When a Co substitutional on Ni (Co(Ni)) in MgNi2 [Fd-3m, no. 227] (site fraction 1/16) is calculated with SevenNet-l3i5 (machine-learned potential), the energy of substitution is 0.43 eV.
When a (101)-oriented surface of Sc3GeN [P4/mbm, no. 127] (film thickness 7.1 Å) is calculated with r2SCAN meta-GGA, the N(E) within ~0.2 eV of E_F is 0.754 states/eV per atom.
We ran MS0 on a Re substitutional on Ti (Re(Ti)) in tistarite (Ti2O3) (site fraction 1/16) (remark: doubtful: it includes the strain energy of another functional's geometry) and found that its energy of substitution is 6.02 eV.
When CdBiS2Cl [C2/m, no. 12] is calculated with M05, the computed maximum gap around the Fermi energy is 3.814 eV and the computed gap between the highest occupied and lowest unoccupied levels is 3.814 eV.
When a neutral Cr vacancy (V(Cr)) in CrNiN2 [I-42d, no. 122] (32-atom supercell) is calculated with DFT (PBEsol), the N(E) within ~0.4 eV of E_F is 0.632 states/eV per atom, the M_tot per cell is 0.000 μB and the largest on-site spin moment is 0.000 μB.
When a Pd substitutional on Ti (Pd(Ti)) in B1 TiC (site fraction 1/16) is calculated with optPBE-vdW, the N(E) within ~0.4 eV of E_F is 0.171 states/eV per atom.
We ran HISS on a (010)-oriented surface of Pd4Ni2Ge2Si [Amm2, no. 38] (film thickness 16.3 Å) and found that its N(E) within ~0.2 eV of E_F is 0.192 states/eV per atom.
When Sc8As4S3 [C2/m, no. 12] is calculated with DFT-LDA, the N(E) within ~0.4 eV of E_F is 0.449 states/eV per atom.
When Ru8GeSi7 [P4/mmm] is calculated with DFT (PBEsol), the B_0 is 270 GPa.
We ran r2SCAN meta-GGA on a Cd substitutional on Ni (Cd(Ni)) in wolframite-type NiMoO4 (site fraction 1/4) (remark: not the ground state) and found that its cell parameter a is 4.672 angstrom, its unit-cell parameter b is 5.735 angstrom, its c lattice constant is 4.916 angstrom, its average distance from the impurity site to the 6 nearest atoms is 2.220 angstrom and its per-atom volume change ΔV/V_0 is 4.671 %.
When Pd substituting for Sb (site 2 of 3) in SbTe [P-3m1] (1 in 24) is calculated with r2SCAN+D3(BJ), the cell parameter a is 4.267 angstrom, the c lattice constant is 24.02 angstrom, the average distance from the impurity site to the 6 nearest atoms is 2.855 angstrom and the per-atom volume change ΔV/V_0 is -2.228 %.
We ran HSE06 hybrid DFT on Ta4W5 [I4/mmm, no. 139] and found that its N(E) within ~0.4 eV of E_F is 0.587 states/eV per atom.
When a (10-10)-oriented surface of WTiC2 [P31m, no. 157] (film thickness 14.8 Å) is calculated with DFT-LDA (remark: doubtful: it includes the strain energy of another functional's geometry), the E_surf is 1.88 J m⁻².
When NaCrSe2 [P-3m1] is calculated with r2SCAN+rVV10, the largest on-site spin moment is 3.066 μB. As measured, NaCrSe2 (R-3m) has an ordered moment of 2.3 μB (for Cr, neutron diffraction).
When tetragonal SrTiO3 [I4/mcm, no. 140] is calculated with MS-B86bl, the computed maximum gap around the Fermi energy is 2.254 eV and the computed gap between the highest occupied and lowest unoccupied levels is 2.254 eV. When SrTiO3 (I4/mcm) is measured, the band gap is 3.25 eV (perovskite, single crystal, 8 K, time-gated photoluminescence).
When a P substitutional on Se (P(Se)) in Pd5Se2 [P-1, no. 2] (site fraction 1/8) is calculated with r2SCAN meta-GGA, the cell parameter a is 5.559 angstrom, the unit-cell parameter b is 5.965 angstrom, the c lattice constant is 7.497 angstrom, the average distance from the impurity site to the 7 nearest atoms is 2.353 angstrom and the per-atom volume change ΔV/V_0 is -0.868 %.
When a Ba substitutional on Sr (Ba(Sr)) in Sr2ScTaO6 [C2/m, no. 12] (site fraction 1/6) is calculated with r2SCANh, the computed maximum gap around the Fermi energy is 4.781 eV and the computed gap between the highest occupied and lowest unoccupied levels is 4.781 eV.
When a W substitutional on Mo (W(Mo)) in A15 Mo3Pt (site fraction 1/24) is calculated with r2SCAN+SOC, the N(E) within ~0.4 eV of E_F is 0.966 states/eV per atom.
When a neutral In vacancy (V(In)) (9-fold site) in NaInSb [P1, no. 1] (36-atom supercell, referenced to the pure elements) is calculated with HSE06 hybrid DFT (remark: doubtful: it includes the strain energy of another functional's geometry), the E_form is 1.39 eV.
When a neutral Rh vacancy (V(Rh)) in RuRh4 [C2/m, no. 12] (30-atom supercell) is calculated with r2SCAN meta-GGA, the N(E) within ~0.4 eV of E_F is 1.205 states/eV per atom.
When Tm2Ni2Al [Immm] is calculated with SevenNet-l3i5 (machine-learned potential), the mean atomic volume is 18.2 Å³ per atom.
We ran r2SCAN meta-GGA on a Ta substitutional on W (Ta(W)) in HfWO5 [Cc, no. 9] (site fraction 1/4) and found that its M_tot per cell is 1 μB and its largest on-site spin moment is 0.581 μB.
When Sr3GeN3 [R-3] is calculated with rMGGAC, the computed electronic band gap is 0.50 eV.
When a Zn substitutional on Ge (Zn(Ge)) in L12 Fe3Ge (doped with 25% zinc) is calculated with DFT (PBEsol), the N(E) within ~0.4 eV of E_F is 0.696 states/eV per atom, the spin polarization near the Fermi level is -41.97 %, the M_tot per cell is 26.6 μB and the largest on-site spin moment is 2.276 μB.
We ran SevenNet-0+D3(BJ) (machine-learned potential) on the (110) surface of BaPdS2 [Cmcm] (17.0 Å film) and found that its E_surf is 0.51 J m⁻².
When a neutral Nb-on-vanadium antisite (Nb(V)) in NbVP [P31m, no. 157] (27-atom supercell) is calculated with TM, the N(E) within ~0.4 eV of E_F is 0.616 states/eV per atom.
We ran SevenNet-l3i5 (machine-learned potential) on a (10-10)-oriented surface of Zr3IrNi2Zn3 [P-62m, no. 189] (film thickness 12.2 Å) and found that its E_surf is 1.49 J m⁻².
We ran MACE-MPA-0 (machine-learned potential) on YZnAl [P-62m] and found that its Voigt–Reuss–Hill shear modulus is 42.43 GPa, its E_Hill is 106.4 GPa, its stiffness matrix element C11 is 115.5 GPa, its stiffness matrix element C12 is 41.71 GPa, its stiffness matrix element C13 is 54.77 GPa and its stiffness matrix element C33 is 116.8 GPa.
When a (100)-oriented surface of MgZn2S3 [I-4m2, no. 119] (film thickness 7.7 Å) is calculated with HSE06@PBE, the ionization potential is 7.04 eV.
We ran HSE06 hybrid DFT on an Ag substitutional on Ir (Ag(Ir)) (6-fold site) in La3Ir7Pd2 [C2/m, no. 12] (site fraction 1/21) and found that its energy of substitution is 0.85 eV.
We ran HISS on a (100) film of Ag2Sn (about 7 Å thick, with Zr for the outermost Sn) and found that its computed electronic band gap is 0.00 eV.
When the (110) surface of ScAuAg [I4mm] (7.4 Å film) is calculated with HSE06 hybrid DFT, the N(E) within ~0.2 eV of E_F is 0.568 states/eV per atom.